- Ba2 Br2 O2 Zn1 in C2/m, No. 12: DFT-r2SCAN E$_f$ -2.40 eV atom⁻¹
- B1 Cd1 Cu1 S3 in P2$_1$, No. 4: HSEsol cell volume per atom 16.8 Å3/atom
- Ba2 Ge1 Hf1 O6 in Fm$\bar{3}$m, No. 225: DFT-PBE volumetric mass density 7.67 g/cm³, energy above the convex hull of competing phases 62 meV atom⁻¹, atomization energy per atom 6.00 eV atom⁻¹
- Fe3 Li4 Mo1 O8 in R$\bar{3}$m, No. 166: r²SCAN+U E$_f$ -1.96 eV atom⁻¹
- La2 S5 Zr1 in Pbam, No. 55: r²SCAN+rVV10 cell volume per atom 22.6 Å3/atom; vs measured: La2 S5 Zr1 (Pnma): volume 21.71 Å³/atom (100 K, diffraction)
- KMnAs in P4/nmm: DFT-r2SCAN cell volume per atom 24.8 Å3/atom
- BPO4 in C2221: DFT-HSE06 net magnetic moment μ 0.00 μB/atom
- orthorhombic PbF$_2$: DFT-r2SCAN Pb s character of the valence band edge 36 %